DFT-PBEsol run on AuCuAl4 in I422, (100) surface, 6.1 Å film finished: work function Φ = 4.57 eV
DFT (LDA) run on chromium titanium nitride (CrTiN2) in No. 166 finished: density of electronic states g(E) within roughly 0.4 eV on either side of the Fermi level = 0.564 states/eV per atom, spin polarization near the Fermi level = 15.04 %, largest on-site spin moment = 2.130 μB
DFT-PBEsol run on Cd2Hg2SeTe3 in P3m1, (11-20) surface, 6.8 Å film finished: surface energy = 0.19 J m⁻²
DFT-PBEsol run on M'-yttrium tantalate in No. 13 finished: cell volume per atom = 12.1 A^3/atom; vs experimental value: volume = 12.21 Å³/atom (diffraction)
SevenNet-l3i5+D3(BJ) (machine-learned potential) run on thortveitite-type indium disilicate, neutral O vacancy (site 2 of 3), 33-atom cell, μi = μi(pure element) finished: formation enthalpy = 5.44 eV
DFT (r2SCAN) run on TiIr2Al in P4/mmm finished: lattice parameter a = 4.103 Å, length of lattice vector c = 3.393 Å
DFT-PBEsol run on In3GaO6 in R3 finished: calculated bandgap = 1.34 eV
PBE+D3(BJ) run on Mg2ZnHgSeTe3 in Pm finished: directional harmonic mean hole mass ⟨1/mh*⟩⁻¹ = 0.231 m_e, formation energy referenced to the Pm phases of Mg2Hg2SeTe3 and Mg2Zn2SeTe3 = 4.879 meV/atom
PBE+D3(BJ) run on BiInSe3 in C2/m, sheet, 2 layers finished: VBM depth below vacuum = 5.66 eV
DFT-PBEsol run on BaPCl in Cc, (010) surface, 4.7 Å film finished: mean nearest-neighbour distance = 2.521 Å, distance between the top and bottom atomic planes of the slab = 3.086 Å, minimum distance between any two atoms = 2.217 Å
GFN1-xTB (tight binding) run on SiGe in Fm-3m finished: cell volume per atom = 18.4 A^3/atom
PW91 run on alpha-quartz SiO2 in P3121, (0001) surface, 11.0 Å film finished: conduction band minimum below the vacuum level = 4.34 eV; vs experimental value: SiO2 (phase not stated): electron affinity = 0.9 eV